First-principles data

compound & space group & system & functional & remark & result & measured \\
\hline
U3Si & I4/mcm & - & PBEsol+SOC & - & D(E) averaged from about 0.2 eV below to about 0.2 eV above EF 2.203 states/eV per atom; total energy with respect to the Pm3̄m structure -32.11 meV atom⁻¹ & - \\
BaMn2As2 & I4/mmm & - & PBEsol & - & unit cell dimension a 4.010 angstrom; lattice parameter c 13.02 angstrom; ρ_calc 6.298 g/cm^3; mean distance to the closest neighbouring atom 2.636 angstrom; shortest bond length from Ba to its first coordination sphere 3.385 angstrom; largest Ba–ligand distance in the first coordination shell 4.010 angstrom & a = 4.169, c = 13.473 Å (tetragonal ThCr2Si2-type, single crystal, 293 K, single-crystal x-ray diffraction) \\
tetragonal Nb₅MnAu₄ intermetallic & P4/mmm & - & HSE06 & - & volume per atom 17 Å3/atom & - \\
hexagonal chromium sulfide CrS & P6₃/mmc & - & r2SCAN+SOC & not the ground state & total magnetic moment per atom 2.0 μB/atom & - \\
Ca2CdO3 & P-3m1 & - & G0W0+BSE & - & refractive index at λ = 589 nm from the Bethe–Salpeter equation 2.086 & - \\
orthorhombic Ag₂GaBSe₄ & Ama2 & - & HSE06 & doubtful: it includes the strain energy of another functional's geometry & formation energy per atom -0.3 eV per atom & - \\
hexagonal tantalum zinc thallium carbide Ta₄ZnTlC₂ & P6̄m2 & - & RPA@r2SCAN & - & formation energy per atom -0.4 eV per atom & - \\
monoclinic Pd₃Cu₇ intermetallic & C2/m & +2.4% [001] uniaxial strain & HISS & - & D(E) averaged from about 0.2 eV below to about 0.2 eV above EF 0.193 states/eV per atom; strain-induced change in total energy 3.665 meV atom⁻¹; tension-positive uniaxial stress 3.469 GPa & - \\
Sn & P63/mmc & - & r2SCAN & doubtful: two programs disagree under PBEsol & ρ_calc 5.577 g/cm^3 & Sn (white tin, I41/amd): density 7.28 g/cm³ (293 K) \\
monoclinic magnesium hafnium zirconium nitride Mg₂HfZrN₄ & P2/m & - & PBEsol & - & bulk modulus K 190 GPa & - \\
monoclinic Al₃GaGe₄Se₄ & Pm & - & LDA & - & volume per atom 23 Å3/atom & - \\
trigonal W₂CrSe₄Te₂ & P3m1 & +1.5% (0001) biaxial strain & mTASK & - & theoretical Eg^dir 0.630 eV & - \\